Ti3ZnN [Cmcm]; r2SCAN; cell volume per atom: 13.5 Å3/atom
CrB-type nickel monoboride, (130) face, without spin polarization; r2SCAN; specific surface energy: 1.98 J m⁻²
TaPt3 [Pmmn]; r2SCAN; D_calc: 20.40 g cm⁻³; energy relative to the most stable decomposition products: -73 meV/atom; cohesive energy: 7.01 eV/atom; density of states at the Fermi level: 0.50 per eV per atom
Ca3LaAu4 [Im-3m]; r2SCAN; cell volume per atom: 24.2 Å3/atom
B27 YCu; the RPA on formation and cohesion (on r2SCAN's orbitals); E_coh (RPA): 4.01 eV/atom; RPA formation energy: -0.24 eV/atom; vs lab value: YCu (Pm-3m): formation enthalpy -39 kJ/mol
Cs3MnH5 [I4/mcm]; r2SCAN; shear elastic modulus: 8 GPa; elastic modulus: 21 GPa
Ti3VSe6 [R-3]; r2SCAN with spin-orbit coupling, self-consistent; magnetic anisotropy constant K (r²SCAN, self-consistent): -0.15 MJ/m³; E_MCA per magnetic atom (self-consistent r2SCAN+SOC): -0.050 meV
CuMnTeO6 [Pc]; r2SCAN; formation energy per atom: -1.28 eV/atom
Mn2Ni5Ge [P4/mmm]; r2SCAN; bulk modulus B_0: 176 GPa
Nb4BeC2 [Cmcm]; r2SCAN; bulk modulus B_0: 228 GPa
Sr3PN [Pm-3m], (110) surface; r2SCAN; valence band maximum below the vacuum level: 1.70 eV
Ba2P7I [P21/m]; diffusion Monte Carlo on cohesion (with LDA's fixed nodes); atomisation energy per atom calculated with diffusion QMC: 3.69 eV/atom